Compound, Space group, Case, Method, Remark, Result, measured
Mn3NiCu2Al6, P2/m, at 1.5 GPa, DFT-PBE, -, unit-cell parameter a 7.157 angstrom; lattice constant b 2.789 angstrom; length of lattice vector c 8.380 angstrom; ρ 5.525 g/cm3; nearest-neighbor distance averaged over all atoms 2.548 angstrom; shortest Cu–neighbor distance in the first coordination shell 2.573 angstrom, -
InS, #12, -, PET-MAD-S 1.6+D3(BJ) (machine-learned potential), -, V/N 22.9 A^3/atom, InS (Pnnm): volume = 23.29 Å³/atom (diffraction)
HgAs₂O₆, #162, ε_biax = +2.25% in the (0001) plane, GW (G₀W₀@PBE), -, calculated E_g^dir 2.508 eV, -
AuAgSn₈, #21, ε_biax = -1.5% in the (001) plane, DFT-PBEsol, -, unit-cell parameter a 6.408 angstrom; lattice constant b 11.51 angstrom; length of lattice vector c 6.667 angstrom; ρ 8.472 g/cm3; nearest-neighbor distance averaged over all atoms 2.857 angstrom; shortest Ag–neighbor distance in the first coordination shell 2.860 angstrom, -
GeSb2Se2Te2, -, "sheet, +3.6% biaxial strain in its plane", rev-vdW-DF2, -, strain energy 17.48 meV atom⁻¹; mean in-plane 2D stress (positive = tensile) 3.494 N/m, -
w-BN, P63mc, +1.5% biaxial strain in the (0001) plane, DFT-PBE, -, calculated electronic band gap 5.42 eV, unstrained BN (phase not stated): band gap = 5.9 eV (298 K)
TiS₂, -, ultrathin sheet, GFN1-xTB (tight binding), -, lowest optical phonon frequency at Γ (imaginary shown as negative) 193.6 cm⁻¹, -
Sn2S3Se, -, sheet, GLLB-SC, -, effective mass of electrons 0.38 m_0, -
Hf₂ZrTaSe₈, #10, -, r2SCAN+D3(BJ), -, shortest Ta–neighbor distance in the first coordination shell 2.610 angstrom; longest Ta–X distance (X = first-shell neighbor) 2.623 angstrom, -
KCoO₂, #67, ε_biax = -1% in the (110) plane, PET-OMat-S (machine-learned potential), -, "strain energy 1.344 meV atom⁻¹; average in-plane normal stress (+ tensile, − compressive) -1.487 GPa", -
rock-salt NiO, -, ε_biax = -1.2% in the (001) plane, DFT-PBE, not the ground state; doubtful, N(E) within ~0.2 eV of E_F 0.703 states/eV per atom; avg. Fermi velocity v_F 3.133 10⁵ m/s; largest atomic spin magnetic moment 1.305 Bohr magnetons; strain energy 1.262 meV atom⁻¹, "unstrained NiO (Fm-3m): ordered moment = 1.81 μB (for Ni, neutron diffraction)"
Ba₃Zr₂TiO₉, #123, uniaxial strain ∥ [110]: +1%, MACE-MPA-0 (machine-learned potential), -, V/N 14.8 A^3/atom, -
CdPbSTe, #156, -, PET-MAD-S 1.6 (machine-learned potential), -, formation enthalpy -0.49 eV per atom, -
ordered Sc₀.₆₂₅Al₀.₃₇₅N, #166, uniaxial strain ∥ [1-100]: -3%, DFT-PBEsol, -, V/N 9.9 A^3/atom, -
CaPt, #198, -, LAK, doubtful: it includes the strain energy of another functional's geometry, formation enthalpy -0.88 eV per atom, -
Ti3Ta2NbC6, P3m1, -, PET-MAD-S 1.6 (machine-learned potential), without LO-TO splitting, highest Γ-point phonon frequency 688 cm⁻¹, -